According to hybrid DFT (HSE06), Zr3TiO6Se2 in Pm has a calculated lowest direct bandgap of 2.123 eV.
According to DFT (PBE), Li2TaNbS6 in R3 has a calculated lowest direct bandgap of 0.954 eV.
According to GW (G0W0@PBE), ScNaF4 in R-3m has a calculated lowest direct bandgap of 10.68 eV.
According to PBE0@PBE, cubic perovskite barium zirconate (+2.4% biaxial strain in the (110) plane) has a calculated lowest direct bandgap of 5.649 eV. Experimentally, unstrained BaZrO3 (cubic perovskite, Pm-3m) has a smallest direct gap of 4.89 eV (UV-visible transmittance).
At the GW (G0W0@PBE) level, MgGaSe2I in P2/m shows a calculated lowest direct bandgap of 1.520 eV.
According to PBE0@PBE, Ga4TeSe3 in P2/m has a calculated lowest direct bandgap of 2.082 eV.
According to DFT (r2SCAN), zinc metasilicate (ZnSiO3) in Ibam (+1.5% uniaxial strain along [100]) has a calculated lowest direct bandgap of 4.186 eV.
At the HSEsol level, GeTiO4 in P63mc shows a calculated lowest direct bandgap of 6.076 eV.
According to HSE06@PBE, InAlPAs in P3m1 (+3% uniaxial strain along [11-20]) has a calculated lowest direct bandgap of 1.155 eV.
According to hybrid DFT (HSE06), sodium lanthanum sulfide (NaLaS2) in R-3m has a calculated lowest direct bandgap of 3.879 eV.
According to PBE0, alpha-silicon nitride in P31c (+4.5% shear strain between [11-20] and [0001]) has a calculated lowest direct bandgap of 6.844 eV. As measured, unstrained Si3N4 (P31c) has an optical gap of 5.6 eV (powder, diffuse reflectance edge).
According to DFT (PBEsol), SnSiO4 in Pmn21 has a calculated lowest direct bandgap of 1.978 eV.
According to PBE+D3(BJ), Mo4SSe7 in P3m1 (-0.8% biaxial strain in the (0001) plane) has a calculated lowest direct bandgap of 1.098 eV.
At the HSE06@PBE level, MgZn2O3 in Imm2 (+1% biaxial strain in the (001) plane) shows a calculated lowest direct bandgap of 3.144 eV. Measurements on MgZn2O3 (alloy, P63mc) find a band gap of 3.99 eV (film, optical transmission).
According to HSE06@PBE, BAlNAs in Pmc21 has a calculated lowest direct bandgap of 1.040 eV.
At the DFT (r2SCAN) level, SnSi6C7 in R3m shows a calculated lowest direct bandgap of 2.707 eV.
According to DFT (LDA), B4N3As in P-6m2 (on the lattice of B4N3P) (remark: doubtful: the gap is so narrow that the bands may be crossed or inverted) has a calculated lowest direct bandgap of 0.593 eV.
At the r2SCAN+D3(BJ) level, In2B4N3P3 in Amm2 shows a calculated lowest direct bandgap of 0.742 eV.
At the HSE06@PBE level, lithium metagermanate (Li2GeO3) in Cmc21 (-2.4% biaxial strain in the (001) plane) shows a calculated lowest direct bandgap of 5.675 eV. When unstrained Li2GeO3 (Cmc21) is measured, the optical gap is 6.0 eV.
According to MS2, Sr2ZrTiO6 in I4/m has a calculated lowest direct bandgap of 2.967 eV.
According to SCAN, zirconium disulfide (ZrS2) in P42/nmc has a calculated lowest direct bandgap of 1.203 eV.
At the AM05 level, MgIn2GeO6 in P-6m2 (remark: doubtful: the gap is so narrow that the bands may be crossed or inverted) shows a calculated lowest direct bandgap of 0.399 eV.
At the PBE0@PBE level, Be3CaO4 in Amm2 shows a calculated lowest direct bandgap of 6.204 eV.
According to WC, In2GaAlN4 in Cm (-1% biaxial strain in the (001) plane) has a calculated lowest direct bandgap of 0.709 eV.
At the GLLB-SC level, W3MoSe4Te4 in Pmm2 (-2% uniaxial strain along [001]) shows a calculated lowest direct bandgap of 1.220 eV.
According to PBEsol+D3(BJ), ilmenite-type LiAsO3 in R-3 (-1.6% biaxial strain in the (0001) plane) has a calculated lowest direct bandgap of 4.207 eV.
At the hybrid DFT (HSE06) level, AlBN2 in P-3m1 shows a calculated lowest direct bandgap of 3.446 eV.
At the HSE06@PBE level, RbLiSe2 in P63/mmc shows a calculated lowest direct bandgap of 2.023 eV.
According to DFT (PBE), CdSnSi2O7 in C2 (+1.5% biaxial strain in the (001) plane) has a calculated lowest direct bandgap of 2.623 eV.
According to HSE06@PBE, SnSi3O8 in C2 has a calculated lowest direct bandgap of 5.426 eV.
At the DFT (PBE) level, defect stannite zinc indium selenide shows a calculated lowest direct bandgap of 0.827 eV. As measured, ZnIn2Se4 (I-42m) has a band gap of 1.82 eV (film, 293 K, optical absorption).
According to PBE0@PBE, InAl2N3 in Cmc21 has a calculated lowest direct bandgap of 4.125 eV.